BaBi2OF10 in P-1 / r2SCAN+rVV10 / mean atomic volume: 14.5 Å³/atom
Se2S in P2/c / r2SCAN+rVV10 / mean atomic volume: 27.0 Å³/atom
Ag3Ge5P6 in I-43m / r2SCAN meta-GGA / mean atomic volume: 19.9 Å³/atom [experiment: volume 19.64 Å³/atom (diffraction)]
dittmarite-type KMgPO₄·H₂O / r2SCAN meta-GGA / mean atomic volume: 10.9 Å³/atom [experiment: volume 10.95 Å³/atom (224 K, diffraction)]
Ca₄SnTe₅ in R3̄m / r2SCAN+rVV10 / mean atomic volume: 32.1 Å³/atom
Ba₂ZrWO₆ in Fm3̄m / r2SCAN meta-GGA / mean atomic volume: 14.1 Å³/atom
ThTiO₄ in I4₁/a / r2SCAN meta-GGA / mean atomic volume: 13.1 Å³/atom
Ba₆Ag₂Zn in Fmmm / r2SCAN+rVV10 / mean atomic volume: 42.5 Å³/atom
CdTe in R3m / HSE06+D3 / mean atomic volume: 33.5 Å³/atom [experiment: CdTe (F-43m): volume 34.01 Å³/atom (diffraction)]
RbTlCdSe3 in C2/c / r2SCAN+rVV10 / mean atomic volume: 32.2 Å³/atom
CaPtHf2O6 in Cmmm / r2SCAN meta-GGA / mean atomic volume: 12.9 Å³/atom
Mg₆HfN₂ in P3̄m1 / r2SCAN meta-GGA / mean atomic volume: 17.4 Å³/atom
K₁₂WO₆ in R3̄ / r2SCAN meta-GGA / mean atomic volume: 36.4 Å³/atom
HgCdZn in I4mm / r2SCAN meta-GGA / mean atomic volume: 20.5 Å³/atom
Dy₂O₃ in R3̄c / r2SCAN meta-GGA / mean atomic volume: 14.5 Å³/atom [experiment: Dy2O3 (Ia-3): volume 15.01 Å³/atom (diffraction)]
Ti₃MnFe₈Ga₄ in P4mm / r2SCAN meta-GGA / mean atomic volume: 12.9 Å³/atom